Computed values

[PBEsol] Hf3InP (Cmcm), +1.6% uniaxial strain along [010]: mean atomic volume = 20 Å3/atom
[HSE06] MgZnGe (P63/mmc): mean atomic volume = 19 Å3/atom
[PBEsol] IrAsTe (Pca21), -0.75% uniaxial strain along [010]: mean atomic volume = 20 Å3/atom
[PBEsol] Fe7Cr6 (R-3m) (remark: doubtful): mean atomic volume = 11 Å3/atom
[HSE06] Ag2TiWO6 (R3): mean atomic volume = 13 Å3/atom
[PBEsol] LaY5Bi6 (C2/m), uniaxial [100] strain of -0.8%: mean atomic volume = 31 Å3/atom
[rev-vdW-DF2] Sn2Re2Se5Te3 (P3m1): mean atomic volume = 25 Å3/atom
[HSE06] NbAlF3 (Pm-3m): mean atomic volume = 15 Å3/atom
[PBEsol] CsCuAs (C2/m), (100) biaxial strain, ε = -1.5%: mean atomic volume = 29 Å3/atom
[r²SCAN] CaMg2BN3 (I4/mmm): mean atomic volume = 12 Å3/atom
[MACE-MPA-0 (machine-learned potential)] Ti3Ru3IrPt2Sn3 (Imm2), +0.75% uniaxial strain along [100]: mean atomic volume = 16 Å3/atom
[r²SCAN-L] SrAsH (R3m): mean atomic volume = 22 Å3/atom
[HSE06] CaMn2NbO6 (P1): mean atomic volume = 12 Å3/atom
[SevenNet-l3i5 (machine-learned potential)] In2Ga2SeTe3 (R3m): mean atomic volume = 28 Å3/atom
[HSE06] Pd2C (I4/mcm) (remark: doubtful): mean atomic volume = 12 Å3/atom
[HSE06+D3(BJ)] C2H4N2S2 (P21/c): mean atomic volume = 12 Å3/atom
[SevenNet-0 (machine-learned potential)] CoCr2SnO6 (R3): mean atomic volume = 11 Å3/atom
[r²SCAN] GaAl4N2P3 (I-4m2), uniaxial [001] strain of +1%: mean atomic volume = 16 Å3/atom
[PBEsol] Ti4Mo3 (C2/m), (100) biaxial strain, ε = -1.5%: mean atomic volume = 15 Å3/atom
[PBEsol] CoMnNi4 (Pm): mean atomic volume = 11 Å3/atom
[optB88-vdW] Sc2AuIn (P4/mmm): mean atomic volume = 21 Å3/atom
[HSE06] Y4NO3 (Pm-3m): mean atomic volume = 14 Å3/atom
[r²SCAN] Li2MgSnTe4 (I-4): mean atomic volume = 33 Å3/atom
[r²SCAN+D3(BJ)] TeAsI (P21/m), +1.2% biaxial strain in the (100) plane: mean atomic volume = 33 Å3/atom
[MACE-MPA-0 (machine-learned potential)] CsGeSbCl6 (P312): mean atomic volume = 39 Å3/atom
[vdW-DF3-opt1] Hf2MoSe3Te3 (P3m1): mean atomic volume = 25 Å3/atom
[AM05] full-Heusler Co2MnGa, (001) biaxial strain, ε = +3.6%: mean atomic volume = 11 Å3/atom
[PBEsol] ilmenite silver antimonate (R-3): mean atomic volume = 14 Å3/atom; vs experiment: AgSbO3 (Fd-3m): volume = 13.44 Å³/atom (298 K, diffraction)
[PBEsol] ScAuPd (P4/mmm): mean atomic volume = 17 Å3/atom
[PBEsol] Cu3Au-type PtNi3, (111) biaxial strain, ε = -1%: mean atomic volume = 12 Å3/atom
[PBEsol] CuVF6 (R-3): mean atomic volume = 12 Å3/atom
[r²SCAN] WTi2Al3 (Amm2), +2.4% uniaxial strain along [001]: mean atomic volume = 16 Å3/atom